Q: What does GGA-PBE give for HfPtSi (Pnma, orthorhombic) (remark: doubtful: it includes the strain energy of another functional's geometry)?
A: The energy of formation is -1.12 eV/atom.

Q: What does GGA-PBEsol give for Co3Cu3Ni2 (Pmm2, orthorhombic) (lattice parameters set to Co3Pd3Ni2 values)?
A: The net moment is 0.75 μB/atom.

Q: What does GGA-PBEsol give for WMo2Si6 (C222, orthorhombic) ((010) in-plane biaxial strain of -0.5%)?
A: The lattice constant a is 4.556 Å, the lattice constant b is 7.945 Å, the lattice constant c is 6.548 Å, the density is 7.625 g/cm³, the mean distance to the nearest neighbour is 2.544 Å and the shortest distance from Si to its first shell of neighbours is 2.535 Å.

Task: estimate the GGA-PBE result for In2AuAlSb4 (P-4m2, tetragonal).
Answer: density of states within about 0.2 eV of the Fermi level 0.451 states/eV per atom

Q: What does WC give for L12 Cu3Au?
A: The density of states within about 0.2 eV of the Fermi level is 0.294 states/eV per atom and the mean Fermi velocity is 8.434 10⁵ m/s.

Measurements on Ni (bcc, Im-3m) find a saturation moment per atom of 0.52 μB (film, grown on GaAs(100), thickness up to 3.5 nm).
Q: What does DFT-LDA give for body-centered cubic nickel?
A: The net moment is 0.53 μB/atom.

Task: estimate the GGA-PBE result for TaVS5 (Pm, monoclinic).
Answer: volume 22.2 Å³/atom

Task: estimate the GGA-PBEsol result for ZnSnSSe (P3m1).
Answer: elastic Debye temperature 198.8 K

Q: What does HSE06@PBE give for Mg4SnSiO8 (P2/m, monoclinic) (P = 6 GPa)?
A: The theoretical band gap is 5.39 eV.

When WO3 (P21/c) is measured, the density is 7.16 g/cm³ (specific gravity).
Task: estimate the r2SCAN meta-GGA result for cubic tungstic oxide (remark: doubtful: two programs disagree under PBEsol).
Answer: density 6.973 g/cm³

Experimentally, unstrained LiIO3 (P63) has a band gap of 4.43 eV (experimental indirect gap at room temperature).
Task: estimate the GLLB-SC result for LiIO3 (P63) (+1% biaxial strain in the (0001) plane).
Answer: theoretical band gap 6.05 eV

Task: estimate the GGA-PBEsol result for SnSi3O8 (Immm).
Answer: hole mass (harmonic mean over directions) 1.316 m_e